Computed values

Sc2RePt3Si4 (space group P-4m2, tetragonal) / r²SCAN / formation energy from the elements: -0.91 eV per atom
TiTaFeNi (space group F-43m, cubic) / r²SCAN (remark: doubtful) / Debye temperature derived from elastic moduli: 336.6 K
RbY2TlSe4 (space group P-6m2), +1% biaxial strain in the (11-20) plane / LAK / directionally averaged hole effective mass (harmonic mean): 0.758 m_e
C23H11F5O2S2 (space group P-1, triclinic), at 0.5 GPa / LDA (remark: doubtful: the cell isn't fully relaxed) / volume per atom: 9.5 Å³/atom; vs lab value: C23H11F5O2S2 (P-1) at ambient pressure: volume 11.21 Å³/atom (293 K, diffraction)
Ba2MgSe2F2 (space group P-4m2) / HSE06 / calculated minimum vertical band gap: 3.627 eV
MnCo (space group Pm-3m, cubic), +4.5% uniaxial strain along [001] / MEAM (force field) / energy difference ΔE with respect to the unstrained lattice: -0.589 meV per atom / uniaxial normal stress (compression negative): -0.699 GPa
TiRu3Al5 (space group Imm2) / r²SCAN / a: 4.192 Å / cell length b: 12.23 Å / c lattice constant: 5.867 Å / ρ_calc: 5.364 g/cm^3 / ⟨d_NN⟩: 2.509 Å / minimum first-shell distance around Ti: 2.484 Å
elpasolite Cs2KCrF6 / r²SCAN / volume per atom: 18.2 Å³/atom; vs lab value: volume 18.25 Å³/atom (diffraction)